Computed values

At the DFT (PBEsol) level, Pd3PtSi4Ti2Zr2 (space group Fmm2) (remark: doubtful) shows a mean electronic relative permittivity of 19.11 and a long-wavelength refractive index (mean over directions) of 4.371. At the DFT (PBEsol) level, potassium thallium sulfide (KTlS) (space group P3m1) shows a mean electronic relative permittivity of 5.733 and a long-wavelength refractive index (mean over directions) of 2.394. According to DFT (PBEsol), ordered K0.5Rb1.5BrClF2 (space group Amm2) has a mean electronic relative permittivity of 2.740 and a long-wavelength refractive index (mean over directions) of 1.655. At the N12 level, lithium niobate-type zinc metagermanate (under +3.6% shear between [1-100] and [11-20]) shows a mean electronic relative permittivity of 4.437 and a long-wavelength refractive index (mean over directions) of 2.107. At the r²SCAN+D4 level, AlHKSb (space group R3m) shows a mean electronic relative permittivity of 6.072, a long-wavelength refractive index (mean over directions) of 2.464 and a birefringence (extraordinary less ordinary index) of -0.625. According to DFT (PBEsol), BaBr2Cl2Cs2 (space group I4/mmm) has a mean electronic relative permittivity of 2.613, a long-wavelength refractive index (mean over directions) of 1.616 and a birefringence (extraordinary less ordinary index) of 0.044. At the r²SCAN+D3(BJ)-ATM level, Cu2ZnSiS4 (CZSiS) (space group Pmn2_1) (uniaxial [001] strain of +2.25%) shows a mean electronic relative permittivity of 6.716 and a long-wavelength refractive index (mean over directions) of 2.592. According to DFT (PBEsol), strontium silver telluride (SrAg2Te2) (space group P-3m1) (remark: doubtful) has a mean electronic relative permittivity of 9.878 and a long-wavelength refractive index (mean over directions) of 3.143. At the DFT (PBEsol) level, scandium indium gallium nitride (Sc2In2Ga3N7) (space group R3m) (remark: doubtful) shows a mean electronic relative permittivity of 9.752 and a long-wavelength refractive index (mean over directions) of 3.123. At the DFT-LDA level, BaPtO3 (barium platinate) (space group P6_3mc) shows a mean electronic relative permittivity of 5.055, a long-wavelength refractive index (mean over directions) of 2.248 and a birefringence (extraordinary less ordinary index) of 0.555. Measurements on unstrained CdSe (P63mc) find an electronic permittivity of 6.2, a thermal conductivity of 4.53 W/(m K) (295 K) and a refractive index of 2.6 (300 K, near band gap, long-wavelength side). Measurements on unstrained CdSe (hexagonal, P63mc) find a thermal conductivity of 6.9 W/(m K) (single crystal, along c). Measurements on unstrained CdSe (hexagonal, point group 6mm, P63mc) find a thermal conductivity of 6.2 W/(m K) (single crystal, in the basal plane, 293 K). According to r2SCAN meta-GGA, wurtzite CdSe (space group P63mc) (-0.75% uniaxial strain along [11-20]) (remark: doubtful) has a mean electronic relative permittivity of 6.402, a mean lattice thermal conductivity at 300 K of 7.827 W/(m K), a lattice thermal conductivity across the c axis at 300 K of 7.654 W/(m K), a lattice thermal conductivity along the c axis at 300 K of 8.171 W/(m K), a mean lattice thermal conductivity at 300 K with a single isotope of each element of 8.025 W/(m K) and a long-wavelength refractive index (mean over directions) of 2.530. According to DFT (PBEsol), NaH2I (space group Pmmn) has a mean electronic relative permittivity of 2.590 and a long-wavelength refractive index (mean over directions) of 1.609.